Computed values

VNa3Te4 in P-43m (on the lattice of Ag3VTe4) was studied in hybrid DFT (HSE06), where its electron band mass equals 1.66 mₑ.
Al12Y in Fm-3m was studied in PET-MAD-S 1.6 (machine-learned potential), where its mean atomic volume equals 24.9 Å³/atom.
Within hybrid DFT (HSE06), ZrRuOsAl in F-43m is found to have a calculated bandgap of 0.00 eV.
Cu2CdSnSeTe3 in Cm (-1% uniaxial strain along [100]) was studied in MACE-MPA-0 (machine-learned potential), where its mean atomic volume equals 29.6 Å³/atom.
Within r²SCAN+rVV10, TiCu3 in Pm-3m is found to have a formation energy per atom of 0.12 eV per atom.
Within r²SCAN+D3(BJ)-ATM, Ir3Ca5S12 in P-62m (+1.6% uniaxial strain along [1-100]) is found to have a density of electronic states g(E) within roughly 0.4 eV on either side of the Fermi level of 0.626 states/eV per atom, an E_strained − E_unstrained of 0.535 meV atom⁻¹ and a longitudinal stress in uniaxial tension (+) or compression (−) of 0.474 GPa.
Within PET-OMat-S (machine-learned potential), BiNiAu5 in P4/mmm is found to have a C44 of 22.64 GPa and a Hill-averaged Poisson ratio of 0.398.
W4Ti in Fmmm was studied in DFT-PBEsol, where its density of electronic states g(E) within roughly 0.2 eV on either side of the Fermi level equals 0.680 states/eV per atom.
Within hybrid DFT (HSE06), Zr2LaAg3 in P4/mmm is found to have a density of electronic states g(E) within roughly 0.2 eV on either side of the Fermi level of 0.817 states/eV per atom.
Within DFT-PBEsol, La3FeAl2O9 in Cmmm (-1.6% uniaxial strain along [010]) is found to have a density of electronic states g(E) within roughly 0.4 eV on either side of the Fermi level of 0.216 states/eV per atom, a spin polarization near the Fermi level of -79.30 % and a maximum spin magnetic moment on a single atom of 1.058 μ_B.
AlZn4Au5 in P4/mmm was studied in DFT (r2SCAN), where its mass density equals 13.48 g/cm³, its mean NN distance equals 2.719 Å, its a equals 3.122 Å, its cell length c equals 16.09 Å and its Au-site bond length averaged over the 14 nearest neighbours equals 2.913 Å.
Within r²SCAN+rVV10, Pb4Sb6S13 in P1 (at 0.5 GPa) is found to have an electron band mass of 0.35 mₑ.
Ru6TiGe6 in P6/mmm was studied in DFT (r2SCAN), where its density of electronic states g(E) within roughly 0.4 eV on either side of the Fermi level equals 0.671 states/eV per atom, its spin polarization near the Fermi level equals -20.90 % and its maximum spin magnetic moment on a single atom equals 0.723 μ_B.
C6H4ClNO in P2_1 was studied in rev-vdW-DF2, where its calculated bandgap equals 0.67 eV.
Within rev-vdW-DF2, SnClI in Pnma (-1% uniaxial strain along [010]) is found to have an E_strained − E_unstrained of 0.246 meV atom⁻¹ and a longitudinal stress in uniaxial tension (+) or compression (−) of -0.256 GPa.
PbZnGe4N2 in P-6m2 was studied in optB88-vdW, where its density of electronic states g(E) within roughly 0.2 eV on either side of the Fermi level equals 0.374 states/eV per atom.
Within SevenNet-l3i5 (machine-learned potential), Lu2SSe2 in C2 is found to have a mean atomic volume of 26.6 Å³/atom.
Ca8Pt in Fm-3m was studied in SG4 (remark: without LO-TO splitting), where its highest phonon wavenumber at q = 0 (without LO–TO splitting) equals 218 1/cm.
Within DFT (r2SCAN), Nb2AuC in P63/mmc (+2% biaxial strain in the (11-20) plane) is found to have a strain perpendicular to the (11-20) plane of -1.761 %.
Within DFT (r2SCAN), wolframite-type MoNiO4 in P2/c (+1.6% uniaxial strain along [010]) is found to have a mean atomic volume of 10.6 Å³/atom.
Within TPSS, InAs in P-6m2 (remark: doubtful) is found to have an avg. Fermi velocity v_F of 9.451 10⁵ m/s.
GeSe2 in Pbcn was studied in DFT (r2SCAN), where its density of electronic states g(E) within roughly 0.4 eV on either side of the Fermi level equals 0.132 states/eV per atom.
Al2Ge2O7 in C2/m (at 9 GPa) was studied in DFT (r2SCAN), where its mean atomic volume equals 10.2 Å³/atom. When Al2Ge2O7 (C2/c) at ambient pressure is measured, the volume is 11.39 Å³/atom (diffraction).
Within hybrid DFT (HSE06), Na2O8IBr in I-4m2 is found to have a calculated smallest direct gap of 4.335 eV.